How well do first-principles methods describe γ-MnO(OH) (P21/c)?

Density
- calculated, DFT-PBEsol: 4.5 g/cm³
- calculated, r²SCAN+rVV10: 4.39 g/cm³
- calculated, r²SCAN+U: 4.28 g/cm³
- calculated, DFT-PBE: 4.19 g/cm³
- calculated, DFT (r2SCAN): 4.32 g/cm³
- calculated, r²SCAN+U+rVV10: 4.34 g/cm³
- experiment: 4.3 g/cm³ (manganite, specific gravity)
- experiment: 4.33 g/cm³ (manganite, single crystal)
- experiment: 4.4 g/cm³ (manganite, specific gravity of mineral)

Bulk modulus
- calculated, DFT (r2SCAN): 108 GPa
- calculated, r²SCAN+rVV10: 117 GPa
- calculated, r²SCAN+U: 109 GPa
- experiment: 91 GPa (powder, high-pressure X-ray diffraction to 10.1 GPa)